Ga4Co8Fe3Hf (R-3m, rhombohedral) by DFT (r2SCAN) => modulus of elasticity in shear 94 GPa, Young's modulus of elasticity 242 GPa
ZnBa2Ge2OS6 (P-42_1m, tetragonal) by DFT (r2SCAN) => modulus of elasticity in shear 21 GPa, Young's modulus of elasticity 56 GPa
Fe15Ti16Mg (Fm-3m, cubic) by DFT (r2SCAN) => modulus of elasticity in shear 108 GPa, Young's modulus of elasticity 274 GPa
WV15C8 (Cm, monoclinic) by DFT (r2SCAN) => modulus of elasticity in shear 115 GPa, Young's modulus of elasticity 298 GPa
Sn7Be16CoGe8As32 (P-4, tetragonal) by DFT (r2SCAN) => modulus of elasticity in shear 47 GPa, Young's modulus of elasticity 115 GPa
GaCd2AgS4 (I-42m, tetragonal) by DFT (r2SCAN) => modulus of elasticity in shear 19 GPa, Young's modulus of elasticity 51 GPa
Ca8AlCr7F40 (P-1) by r²SCAN+U => modulus of elasticity in shear 36 GPa, Young's modulus of elasticity 93 GPa
SnAu5 (R32, rhombohedral) by DFT (r2SCAN) => modulus of elasticity in shear 17 GPa, Young's modulus of elasticity 48 GPa; vs expt.: Young's modulus = 62 GPa (resonance)
Bi8Ga15IrP8 (C2, monoclinic) by r²SCAN+rVV10 => modulus of elasticity in shear 28 GPa, Young's modulus of elasticity 74 GPa
La3CaTe4 (Cmmm, orthorhombic) by DFT (LDA) => modulus of elasticity in shear 28 GPa, Young's modulus of elasticity 73 GPa
Ga5As3Te3 (Pmm2, orthorhombic) by r²SCAN+rVV10 => modulus of elasticity in shear 33 GPa, Young's modulus of elasticity 82 GPa
ZrGeSb (P4/nmm, tetragonal) by DFT (r2SCAN) => modulus of elasticity in shear 79 GPa, Young's modulus of elasticity 190 GPa
PtCd7Hg8O16 (C2/m, monoclinic) by DFT (r2SCAN) => modulus of elasticity in shear 19 GPa, Young's modulus of elasticity 52 GPa
rock-salt TiC (Fm-3m) by DFT (LDA) => modulus of elasticity in shear 198 GPa, Young's modulus of elasticity 482 GPa; vs expt.: shear modulus = 186 GPa (single crystal, 298 K, carbon-deficient, C/Ti 0.91), Young's modulus = 462 GPa (298 K, average value)
TaZrN (P4/nmm, tetragonal) by r²SCAN+rVV10 => modulus of elasticity in shear 113 GPa, Young's modulus of elasticity 291 GPa
Zn6VO16P3 (P1, triclinic) by DFT (r2SCAN) => modulus of elasticity in shear 24 GPa, Young's modulus of elasticity 58 GPa
Bi3SbTe6 (P21/m) by DFT (r2SCAN) => modulus of elasticity in shear 7 GPa, Young's modulus of elasticity 20 GPa
τ-Al3Co20B6 by DFT-PBEsol => modulus of elasticity in shear 122 GPa, Young's modulus of elasticity 316 GPa
TbPt7Ge2 (I4/mmm) by DFT (r2SCAN) => modulus of elasticity in shear 61 GPa, Young's modulus of elasticity 166 GPa
TiSc3O (Pm-3m, cubic) by r²SCAN+rVV10 => modulus of elasticity in shear 55 GPa, Young's modulus of elasticity 139 GPa
BiSnLa (Cmcm, orthorhombic) by r²SCAN+rVV10 => modulus of elasticity in shear 35 GPa, Young's modulus of elasticity 87 GPa
Sr2Ta2O7 (strontium pyrotantalate) (Cmcm, orthorhombic) by r²SCAN+rVV10 => modulus of elasticity in shear 77 GPa, Young's modulus of elasticity 195 GPa
BiRuHf (F-43m, cubic) by DFT (r2SCAN) => modulus of elasticity in shear 39 GPa, Young's modulus of elasticity 106 GPa
Au3La4Ge (Pmm2, orthorhombic) by DFT (r2SCAN) => modulus of elasticity in shear 19 GPa, Young's modulus of elasticity 51 GPa
Ra3LaMn2O8 (Amm2) by DFT (r2SCAN) => modulus of elasticity in shear 44 GPa, Young's modulus of elasticity 114 GPa
Al2BaSi2 (Pnma, orthorhombic) by DFT (r2SCAN) => modulus of elasticity in shear 41 GPa, Young's modulus of elasticity 101 GPa
ZrCaSb (P4/nmm, tetragonal) by DFT (r2SCAN) => modulus of elasticity in shear 38 GPa, Young's modulus of elasticity 96 GPa
Ba3Zn3(TeO6)(PO4)2 (P321) by r²SCAN+rVV10 => modulus of elasticity in shear 37 GPa, Young's modulus of elasticity 99 GPa
ordered In0.25Al0.75Te (P6_3mc, hexagonal) by DFT (r2SCAN) => modulus of elasticity in shear 11 GPa, Young's modulus of elasticity 28 GPa
NaSnN (P63mc) by r²SCAN+rVV10 => modulus of elasticity in shear 38 GPa, Young's modulus of elasticity 96 GPa
TiScP (P4/nmm, tetragonal) by DFT (r2SCAN) => modulus of elasticity in shear 80 GPa, Young's modulus of elasticity 198 GPa
IrTcTi2 (Fm-3m, cubic) by r²SCAN+rVV10 => modulus of elasticity in shear 129 GPa, Young's modulus of elasticity 329 GPa